Simulation summary

r2SCAN gives ordered Mg1.5Zn1.5As2 in P-42m an electron effective mass of 0.18 mₑ.

PW91 gives IrCo3 in Pm-3m (on the lattice of TiCo3) a magnetic moment per atom of 0.9 μB per atom.

PBEsol predicts that NbFePb2O6 in P4/mmm has a V/N of 12 Å^3/atom.

HSE06@PBE gives AlInPAs in Pm a calculated Eg^dir of 1.689 eV.

PBEsol gives ScIn3 in Pm-3m (on the lattice of LaIn3) a Poisson's ratio (Hill) of 0.330, a longitudinal sound velocity vl (polycrystalline) of 2.545 km/s, a speed of sound (shear waves, polycrystal) of 1.282 km/s and a ΘD (elastic) of 144.4 K.

PBEsol gives Heusler Fe2MnSi a DOS near EF (about ±0.2 eV) of 0.995 states/eV per atom, a Fermi velocity averaged over the Fermi surface of 1.343 10⁵ m/s, a DOS spin polarization near EF of 98.06 % and a maximum local spin moment of 2.401 μ_B.

PBE predicts that HfSiGe2 in R3m has an E_f of 0.3 eV/atom.

PBEsol gives Mg2SnSiN4 in I-4 (+3% biaxial strain in the (001) plane) a cell length a of 4.852 angstrom, a lattice constant c of 8.399 angstrom, a D_calc of 4.222 g/cm3, a mean nearest-neighbour distance of 1.895 angstrom, a shortest Si–X distance (X in the first shell) of 1.770 angstrom and a longest Si bond length in the first coordination shell of 1.770 angstrom.

LDA (VWN) predicts that SnVSe4 in P-3m1 (under uniaxial strain of +1.5% in the [11-20] direction) has a magnetic moment per atom of 0.2 μB per atom.

PBE predicts that Al2InN3 in Cm (biaxially strained by -2.4% in the (010) plane) has a V/N of 12 Å^3/atom.

Experiment gives SnO (P4/nmm) a volume of 18.13 Å³/atom (296 K, diffraction). r²SCAN+rVV10 predicts that alpha-stannous oxide has a V/N of 17 Å^3/atom.

PBEsol gives ordered Ga0.5Al0.5N in R3m (under uniaxial strain of -1.5% in the [11-20] direction) an average strain perpendicular to the loading direction of 0.364 %.

B3LYP predicts that ordered Sr0.5Ca0.5F2 in R-3m (biaxially strained by -1.5% in the (0001) plane) has a calculated band gap of 9.5 eV.

PBEsol predicts that NbWSi4 in P4/mmm has a ρ0λ along c of 55.02 10⁻¹⁶ Ω m².

Measurements on LiV2O4 (Fd-3m) find a volume of 10.00 Å³/atom (295 K, diffraction). r2SCAN gives LiV2O4 in Fd-3m a V/N of 10 Å^3/atom.

PBE predicts that ZrNbCN in P4/mmm (at 12 GPa) has a density of states at the Fermi energy of 0.330 states/eV per atom and a Fermi velocity averaged over the Fermi surface of 8.282 10⁵ m/s.

PBE gives γ-trilithium arsenate in Pnma (biaxially strained by +1.5% in the (001) plane) a calculated band gap of 4.1 eV.

PBEsol predicts that HfTlAlBi2 in P-4m2 has a D_calc of 8.859 g/cm3, a mean nearest-neighbour distance of 2.989 angstrom, a cell length a of 4.151 angstrom, a lattice constant c of 9.007 angstrom and an average nearest-neighbor distance at the 4-coordinate Bi site of 2.944 angstrom.

r2SCAN gives Ru3TiO8 in Immm (biaxially strained by +1.6% in the (001) plane) (remark: doubtful) a strain energy of 9.397 meV atom⁻¹.

PBEsol gives ordered MgS0.5Se0.5 in P-4m2 (under uniaxial strain of +0.5% in the [110] direction) a low-frequency dielectric constant of 7.

In the lab, Fe (Im-3m) shows a C12 of 141 GPa (α, single crystal), a C44 of 116.5 GPa (bcc, single crystal, 298 K), an ordered moment of 2.2 μB (for Fe, by neutron scattering), a Poisson's ratio of 0.293 (293 K), a longitudinal speed of sound of 5950 m/s (polycrystal, electrolytic) and a transverse speed of sound of 3200 m/s. rev-vdW-DF2 predicts that bcc Fe in Im-3m has a c12 of 160.4 GPa, a c44 of 113.6 GPa, a maximum local spin moment of 2.126 μ_B, a Poisson's ratio (Hill) of 0.303, a longitudinal sound velocity vl (polycrystalline) of 6.308 km/s and a speed of sound (shear waves, polycrystal) of 3.352 km/s.

PET-OMat-S (machine-learned potential) predicts that ordered Ta0.375Nb0.625P in P3m1 has a frequency of the lowest Γ-point optical mode (negative values denote imaginary frequencies) of 56.04 cm-1.

WC predicts that PtInSn in P-4m2 (remark: doubtful: it includes the strain energy of another functional's geometry) has a relative energy vs. Pmmn ordering of 0.015 meV atom⁻¹.

r2SCAN predicts that TaTiO4 in P-4m2 (at 4 GPa) has a magnetic moment per atom of 0.2 μB per atom.